Computed values

Calculations on Na2InAl (F-43m, no. 216) with DFT (r2SCAN) yield a V/N of 22.3 A^3/atom. With DFT (LDA), we obtain for SnGe (I-4m2) (-0.5% biaxial strain in the (110) plane) a V/N of 21.9 A^3/atom. Calculations on WMoN2 (Pmm2, no. 25) with SevenNet-l3i5 (machine-learned potential) yield a V/N of 10.4 A^3/atom. With PET-MAD-S 1.6+D3(BJ) (machine-learned potential), we obtain for BaSrTi2O6 (P4mm, no. 99) (+0.8% (001) biaxial strain) a V/N of 12.4 A^3/atom. With SevenNet-0 (machine-learned potential), we obtain for Mg3CdN (Pm-3m, no. 221) a V/N of 17.2 A^3/atom. Calculations on BaAl2TiO6 (R32, no. 155) with MACE-MPA-0 (machine-learned potential) yield a V/N of 11.2 A^3/atom. With DFT (PBE), we obtain for Ti3Co3Si2Ge (P-6, no. 174) (+2% (0001) biaxial strain) a V/N of 13.4 A^3/atom. Calculations on TiTa (P-6m2, no. 187) with PET-OMAD-S (machine-learned potential) yield a V/N of 17.4 A^3/atom. Calculations on zinc-blende InP (+1.2% (110) biaxial strain) with vdW-DF-cx yield a V/N of 26.5 A^3/atom. In experiments on unstrained InP (F-43m), the volume is 25.03 Å³/atom (diffraction). With DFT (LDA), we obtain for Mo2IrCu (Pmm2, no. 25) (under an applied pressure of 8 GPa) a V/N of 13.4 A^3/atom. Calculations on MoReS3Se (P3m1, no. 156) (+2.4% (0001) biaxial strain) with PBE+D3(BJ) yield a V/N of 18.2 A^3/atom. With DFT (r2SCAN), we obtain for GeSi4C5 (Cm, no. 8) (+3% (100) biaxial strain) a V/N of 11.5 A^3/atom.